Compound & Space group & System & Functional & Remark & Result & measured \\
\hline
ordered Sc0.75Al0.25N & Cmmm, #65 & - & PET-OMAD-S (machine-learned potential) & - & atomic volume 10.5 A^3/atom & - \\
LuSBr & Pmmn, #59 & - & rVV10 & - & atomic volume 28.0 A^3/atom & - \\
ordered Si0.5Ge0.125Sn0.375 & Cmm2, #35 & (001) in-plane biaxial strain of +1.6%, no out-of-plane cell relaxation & r2SCAN & - & ⟨dNN⟩ 2.517 Å; shortest Ge nearest-neighbour distance 2.485 Å; first-shell Ge bond distance (max.) 2.658 Å & - \\
cadmium metagermanate (CdGeO3) & R-3c, #167 & -2% (0001) biaxial strain & PBEsol & without LO-TO splitting & maximum zone-center phonon frequency (no LO-TO splitting) 762 cm-1 & - \\
lutetium tantalate (LuTaO4) & P-4m2, #115 & - & HSE06@PBE & - & theoretical Eg^dir 4.947 eV & - \\
K3Ag3Bi2 & P-6m2 & - & LDA & - & atomic volume 28.1 A^3/atom & - \\
HfZrAlN3 & P3m1 & - & MACE-MPA-0 (machine-learned potential) & - & bulk modulus 224 GPa & - \\
bismuth nickelate (BiNiO3) & R3c, #161 & +1.6% (0001) biaxial strain & PBEsol & - & lattice parameter a 5.511 Å; unit cell dimension c 12.85 Å; mass density 9.307 g/cm^3; ⟨dNN⟩ 2.038 Å; shortest Bi nearest-neighbour distance 2.371 Å; first-shell Bi bond distance (max.) 2.406 Å & - \\
SbNbCSn & P3m1 & at 0.5 GPa & PBE & - & mean carrier speed at the Fermi energy 3.701 10⁵ m/s & - \\
NbTa2N3 & P-6, #174 & -2.4% (0001) biaxial strain & PBE & - & strain component in the direction normal to (0001) 1.279 % & - \\
Sn8SiC & Imm2, #44 & - & r2SCAN+rVV10 & - & enthalpy of formation 0.39 eV per atom & - \\
NiCoB2 & P4/mmm, #123 & - & PET-OMat-S (machine-learned potential) & - & bulk modulus 288 GPa & - \\
In3ScO6 & R3, #146 & +2% [11-20] uniaxial strain & LDA & - & average transverse strain -0.710 % & - \\
wurtzite cadmium selenide & - & - & PBE & - & theoretical band-gap energy 0.55 eV & band gap = 1.73 eV (wurtzite) \\
ZnLi6Cl8 & Fm-3m, #225 & - & MACE-MPA-0 (machine-learned potential) & - & enthalpy of formation -1.77 eV per atom & - \\
tetragonal YLiO2 & - & - & MACE-MPA-0+D3(BJ) (machine-learned potential) & - & atomic volume 12.4 A^3/atom & YLiO2 (P21/c): volume = 12.87 Å³/atom (diffraction) \\
Ti2SnPb3O9 & Cm, #8 & +1% [010] uniaxial strain & PBE0 & doubtful: the cell may not be fully relaxed & theoretical band-gap energy 4.28 eV & - \\
Sn2LaKO6 & Fm-3m, #225 & - & MACE-MPA-0 (machine-learned potential) & - & enthalpy of formation -2.17 eV per atom & - \\
HfO2 & Pbcn & - & PBEsol & doubtful & highest Γ-point phonon frequency of the simulation cell 784.8 cm-1 & - \\
Cu5W & P6_322, #182 & under an applied pressure of 12 GPa & WC & - & atomic volume 11.7 A^3/atom & - \\
NiPtMn & P3m1, #156 & - & PBEsol & not the ground state; doubtful & N(E) within ~0.2 eV of EF 1.194 states/eV per atom & - \\
Fe3GaC & Pm-3m & no spin & PBEsol & - & N(E) within ~0.4 eV of EF 1.336 states/eV per atom; ΔE relative to the FM-initialized calculation 45.17 meV per Fe atom & - \\
Sn3SSe2 & P-3m1 & at 1.5 GPa & PBEsol & - & volumetric strain -2.439 % & - \\
TiSiS2 & Pmm2, #25 & - & LDA & - & atomic volume 16.2 A^3/atom & - \\